DFT results

crystal, symmetry, case, expt., theory, remark, highest-frequency Γ mode without LO–TO splitting [cm^-1]
ScZr4Cd, Cmmm, -, -, r²SCAN, doubtful: it relaxed to a cell whose proportions differ from the given one's by over 8%; without LO-TO splitting, 195
In₂Ge₂ScGaSe₆, C2, -, -, r²SCAN, without LO-TO splitting, 221
Au2In, I4/mmm, -, -, GGA-PBEsol, without LO-TO splitting, 151
GaAlB3N5, R3m, at 5 GPa, -, r²SCAN, without LO-TO splitting, 1254
Zn5S4Se, R3m, -, -, GGA-PBEsol, without LO-TO splitting, 335
Ti3Ru, Immm, -, -, HSE, without LO-TO splitting, 288
ordered In₀.₅Al₀.₅P₀.₅Sb₀.₅, R3m, using the InAlAsSb cell parameters, -, GGA-PBEsol, without LO-TO splitting, 323
PdB, I4/mmm, -, -, r²SCAN, without LO-TO splitting, 956
Zn₃Cd₂MgTe₆, P3m1, -, -, r²SCAN, without LO-TO splitting, 279
Ir₅Sr, P6/mmm, -, -, PET-OMat-S (machine-learned potential), without LO-TO splitting, 171
AlMg₂LiO₄, I-42m, -, -, GGA-PBEsol, without LO-TO splitting, 689
Mo3SSe5, P3m1, -, -, r2SCAN+rVV10, without LO-TO splitting, 379
AlNi₂Pd, P4/mmm, "under uniaxial strain of -1.5% in the [001] direction, other dimensions fixed", -, r²SCAN, without LO-TO splitting, 315
NiPdIn₂, P4/mmm, strained +6.75% in shear between [001] and [100], -, PET-OMat-S (machine-learned potential), without LO-TO splitting, 198
CrAuO₂, R-3m, using the AuNiO₂ cell parameters, -, r²SCAN, without LO-TO splitting, 699
SbSeCl, C2/m, +3% biaxial strain in the (100) plane, -, r2SCAN+D3(BJ), without LO-TO splitting, 229
CaCu5-type Pt₅Sr, -, -, -, PET-OMat-S (machine-learned potential), without LO-TO splitting, 199
Na2TaBiO6, R3, +0.8% biaxial strain in the (0001) plane, -, r²SCAN, without LO-TO splitting, 822
Ni3Si, I4/mmm, -, -, GGA-PBEsol, without LO-TO splitting, 331
Hf2Ti2O, P-3m1, -, -, HISS, without LO-TO splitting, 471
HfSn₂GeN₄, Cm, -, -, r2SCAN+D3(BJ)-ATM, without LO-TO splitting, 793
TiAs₂S₆, R3, +1.5% isotropic strain within the (0001) plane, -, LDA, without LO-TO splitting, 385
zinc-blende GaN, F-43m, pressurized to 4 GPa, GaN (F-43m) at ambient pressure: highest zone-centre phonon 552 cm⁻¹, r²SCAN, without LO-TO splitting, 566
PbSnCd₂As₄, I-42m, -, -, r²SCAN, without LO-TO splitting, 219
V₃TaC₄, Pm-3m, -, -, r²SCAN, without LO-TO splitting, 746
V₂Mg₃O₈, Cmce, uniaxial strain ε = +3.6% along [001], -, GGA-PBEsol, without LO-TO splitting, 908
InGeAsS, P3m1, -, -, r2SCAN+D3(BJ), without LO-TO splitting, 299
TeSe2, C2, -, -, PET-MAD-S 1.6+D3(BJ) (machine-learned potential), doubtful: it relaxed to a cell whose proportions differ from the given one's by over 8%; without LO-TO splitting, 210
ordered In₀.₆Al₀.₄Sb₀.₄As₀.₆, R3m, "under uniaxial strain of +2% in the [1-100] direction, other dimensions fixed", -, r²SCAN, without LO-TO splitting, 352
D022 Ni₃V, -, +1.5% isotropic strain within the (001) plane, -, HSE, without LO-TO splitting, 270
InTlCl₃, R3, +0.75% isotropic strain within the (0001) plane, -, GGA-PBEsol, without LO-TO splitting, 248
Hf₂GeS₄Se₂, Cm, -, -, rVV10, without LO-TO splitting, 340